compound, space group, case, theory, remark, result, measured
indium monoselenide, "C2/m, monoclinic", -, PET-OMat-S+D3(BJ) (machine-learned potential), -, E_form -0.47 eV/atom, "InSe (rhombohedral, R3m): formation enthalpy = -118 kJ/mol (298 K)"
AgCaCuSi2, "I-4m2, tetragonal", at a pressure of 1.5 GPa, HISS, -, calculated band gap 0.00 eV, -
Pd2CuIn, I4/mmm, -, r2SCAN meta-GGA, -, mean density of states in a window of roughly ±0.4 eV centred on E_F 0.259 states/eV per atom, -
CsH4KRb2, "P4/mmm, tetragonal", -, rev-vdW-DF2, -, volume per atom 25.8 Å³ per atom, -
Al5AsGaSb5, "Cm, monoclinic", -, r2SCAN meta-GGA, -, average nearest-neighbor distance at the 4-coordinate Sb site 2.661 Å, -
ScAsSe3, P21/m, -, optB88-vdW, doubtful: it includes the strain energy of another functional's geometry, E_form -0.91 eV/atom, -
ordered Hf0.5Ti0.5W2, "F-43m, cubic", -, DFT (PBEsol), -, volume per atom 17.4 Å³ per atom, -
Co3Al2Ge2, Immm, "+1% biaxial strain in the (100) plane, other dimensions held", CHGNet 0.3.0 (machine-learned potential), -, strain energy E_s 2.162 meV per atom; mean in-plane stress (negative in compression) 2.648 GPa, -
AlGa2PSb2, "P3m1, trigonal", +2% biaxial strain parallel to (10-10), HSE06 hybrid DFT, -, strain energy E_s 8.251 meV per atom; mean in-plane stress (negative in compression) 2.461 GPa, -
ordered V3Mo1.5W0.5, "Amm2, orthorhombic", -, HSEsol, -, volume per atom 13.6 Å³ per atom, -
ScInN2, R-3m, at 6 GPa, r2SCAN meta-GGA, -, volume per atom 11.7 Å³ per atom, -
CuO4Sr2, "I4/mmm, tetragonal", at a pressure of 8 GPa, r2SCAN meta-GGA, without LO-TO splitting, highest phonon wavenumber at q = 0 (without LO–TO splitting) 631 1/cm, -
Ga4In2P5Sb, "Cm, monoclinic", -, AK13, -, orientationally averaged effective hole mass (harmonic average) 0.310 m₀, -
BrH4IK6, "C2/m, monoclinic", -, DD-r²SCANH, -, calculated minimum vertical band gap 6.459 eV, -
Hg5S2Se3, Imm2, -, DFT (PBEsol), -, modulus of rigidity (Hill average) 14.76 GPa; E_VRH 40.60 GPa; Voigt-Reuss-Hill Poisson ratio ν_VRH 0.376; longitudinal sound speed in the polycrystalline material 3.062 km/s; transverse wave speed c_T in a polycrystalline solid 1.366 km/s; Debye characteristic temperature from elastic data 152.2 K, -
In2N3Sc, "P-3m1, trigonal", -0.5% biaxial strain parallel to (0001), r2SCAN meta-GGA, -, lattice parameter a 3.259 Å; cell parameter along the c axis 7.945 Å; theoretical density 7.196 g/cc; average nearest-neighbor distance 2.290 Å; minimum first-shell distance around Sc 2.259 Å; longest Sc–neighbour distance in the first coordination sphere 2.259 Å, -
Al3AsInP3, "Pmm2, orthorhombic", +1.5% biaxial strain parallel to (001), r2SCAN meta-GGA, -, calculated band gap 1.85 eV, -
CoFeSi4, "I422, tetragonal", -, HSE06 hybrid DFT, -, Debye characteristic temperature from elastic data 704.5 K, -
Ag2AlF6Na, "R-3, rhombohedral", -, DFT (PBEsol), without LO-TO splitting, highest phonon wavenumber at q = 0 (without LO–TO splitting) 557 1/cm, -
CoSn2, I4/mcm, -, vdW-DF3-opt2, -, volume per atom 18.2 Å³ per atom, volume = 18.42 Å³/atom (diffraction)
Ga4SSn2Te, "I-4, tetragonal", -, r2SCAN meta-GGA, -, volume per atom 27.4 Å³ per atom, -
Ag2AlSn, P4/mmm, -, SCAN+rVV10, -, volume per atom 18.6 Å³ per atom, -
CuGeHf, "P63/mmc, hexagonal", -, optB88-vdW, -, mean density of states in a window of roughly ±0.2 eV centred on E_F 0.359 states/eV per atom, -
barium carbonate, "R3m, rhombohedral", "+1% (0001) biaxial strain, out-of-plane dimension fixed", DFT (PBEsol), -, strain energy E_s 1.237 meV per atom; mean in-plane stress (negative in compression) 1.556 GPa, -
Ca8SnGeP2, I4/mmm, at 1 GPa, HSE06 hybrid DFT, without LO-TO splitting, highest phonon wavenumber at q = 0 (without LO–TO splitting) 230 1/cm, -
Ru2Si, P-62m, on the lattice of Pd2Si, optB86b-vdW, -, magnetic moment 0.00 μ_B/atom, -
ordered Cd0.5Zn0.5S, "R3m, rhombohedral", -, DFT (PBEsol), without LO-TO splitting, highest phonon wavenumber at q = 0 (without LO–TO splitting) 334 1/cm, -
Ag2CdS2Se2Ti, "Fmm2, orthorhombic", -, SevenNet-l3i5 (machine-learned potential), -, modulus of rigidity (Hill average) 11.97 GPa; E_VRH 33.26 GPa; Voigt-Reuss-Hill Poisson ratio ν_VRH 0.390; longitudinal sound speed in the polycrystalline material 3.716 km/s; transverse wave speed c_T in a polycrystalline solid 1.579 km/s; Debye characteristic temperature from elastic data 179.7 K, -
LiSrZnF6, P312, +0.75% biaxial strain in the (0001) plane, r2SCAN meta-GGA, -, volume per atom 13.4 Å³ per atom, -
4H-zinc sulphide, -, +2.4% biaxial strain parallel to (0001), Stillinger-Weber (force field), -, volume per atom 20.2 Å³ per atom, "unstrained ZnS (4-layer polytype, P63mc): volume = 19.81 Å³/atom (diffraction)"
palladium, "R-3m, rhombohedral", -, optPBE-vdW, -, mean density of states in a window of roughly ±0.2 eV centred on E_F 2.426 states/eV per atom, -
FNa3Te, "Pm-3m, cubic", -, PET-OMAD-S+D3(BJ) (machine-learned potential), -, volume per atom 19.1 Å³ per atom, -